Simulation summary

DFT (r2SCAN) gives H6Mg2Mn [I4/mmm] a net spin moment of 0.11 μB per atom.
r2SCAN+U+rVV10 gives NaAg4Mn2Cl12 [P-1] a net spin moment of 0.05 μB per atom.
hybrid DFT (HSE06) gives BNbO6Te [P3] a net spin moment of 0.00 μB per atom.
DFT (PBE) predicts that Cl6CrKMn [R3] has a net spin moment of 0.89 μB per atom.
DFT (r2SCAN) gives Li3AuCl4 [P-1] a net spin moment of 0.00 μB per atom.
DFT (r2SCAN) gives H2HgLaNi [P63/mmc] a net spin moment of 0.00 μB per atom.
DFT (PBE) predicts that Rb2HgSnTe4 [I-42m] has a net spin moment of 0.00 μB per atom.
r2SCAN+D4 predicts that Bi4O5Se [P2/c] has a net spin moment of 0.00 μB per atom.
r2SCAN+U predicts that CaFe2O6Sr [R32] has a net spin moment of 0.80 μB per atom.
DFT (PBE) gives InPt2Sm2 [P4/mbm] (remark: 4f moments left out) a net spin moment of 0.00 μB per atom.
r2SCAN+U predicts that O15V7 [P-1] (remark: the magnetic order is undecided) has a net spin moment of 0.14 μB per atom.
DFT (r2SCAN) gives C2Nb2V [R3m] a net spin moment of 0.00 μB per atom.
r2SCAN+rVV10 predicts that Li2O6SiTe [C2] has a net spin moment of 0.00 μB per atom.
DFT (r2SCAN) predicts that Li2Ce2MgIr2 [Cmmm] has a net spin moment of 0.10 μB per atom.
DFT (r2SCAN) gives BFePd3 [Pnma] a net spin moment of 0.00 μB per atom.
r2SCAN+U predicts that CoLi3MnNiO6 [C2] has a net spin moment of 0.00 μB per atom.
DFT (r2SCAN) gives C2NbTa [I41/amd] a net spin moment of 0.00 μB per atom.
r2SCAN+U gives La3LiMn2O9 [P-3c1] a net spin moment of 0.00 μB per atom.
DFT (PBE) gives Ru3Sn7 [Im-3m] a net spin moment of 0.00 μB per atom.
DFT (r2SCAN) predicts that Ca2Ge2LaSi2 [P-4m2] has a net spin moment of 0.04 μB per atom.
DFT (r2SCAN) gives Ba4Ge15Si8 [Pm-3n] a net spin moment of 0.00 μB per atom.
DFT (PBE) predicts that K2PtBr6 [P21/c] has a net spin moment of 0.00 μB per atom.
DFT (r2SCAN) predicts that MnPt15Al4 [Cmmm] (remark: the magnetic order is undecided) has a net spin moment of 0.00 μB per atom.
DFT (r2SCAN) gives GeMnPt [P63/mmc] a net spin moment of 1.39 μB per atom. As measured, GeMnPt (P-62c) has a saturation moment per atom of 1.1 μB (powder, 1.8 K, SQUID magnetometry).